Calculated properties

BaZnAl2 (R-3m), (11-20) surface, 6.5 Å film
functional: HSE06
calculated band gap: 0.00 eV

Mo3Ti4 (#12), (100) surface plane, film thickness 9.5 Å
functional: r²SCAN+SOC
calculated band gap: 0.00 eV

Pd4VW (#123), (101) surface plane, film thickness 10.6 Å
functional: HSE06
calculated band gap: 0.00 eV

AuBaPd2 (#166), (10-10) surface plane, film thickness 5.3 Å
functional: HSE06
calculated band gap: 0.00 eV

Li2S (#194), (11-20) surface plane, film thickness 7.8 Å
functional: LAK
calculated band gap: 3.75 eV

NbCu2 (I4/mmm), (100) surface, 8.1 Å film
functional: HSE06
calculated band gap: 0.00 eV

InO3Sb (#161)
functional: HSE06
remark: doubtful
calculated band gap: 4.09 eV

CdGeSe4Tl2 (#121)
functional: HSE06
calculated band gap: 1.27 eV
expt.: band gap 1.52 eV (polycrystal, 300 K, optical absorption)

In2Mg7 (#162)
functional: WC
calculated band gap: 0.00 eV

Sc6SiSn2 (#189)
functional: SOGGA
calculated band gap: 0.00 eV

Ca6GePd2 (#189), (10-10) surface plane, film thickness 20.1 Å
functional: HSE06
calculated band gap: 0.00 eV

InAu2Sb (R-3m), (11-20) surface, 6.3 Å film
functional: PBEsol
calculated band gap: 0.00 eV

Ba2IrO6 (#225)
functional: r2SCAN
calculated band gap: 0.00 eV

BiKO2 (#15)
functional: mTASK
calculated band gap: 3.31 eV

Ga2Ni2Sr, slab model of the (001) surface, around 9 Å in thickness, indices relative to the ordered structure's axes, outermost Ni exchanged for Pt
functional: HSE06
calculated band gap: 0.00 eV

RhNi3, (100) film, about 8 Å thick ({0001} on the underlying hexagonal axes), with Fe for the outermost Ni
functional: HSE06
calculated band gap: 0.00 eV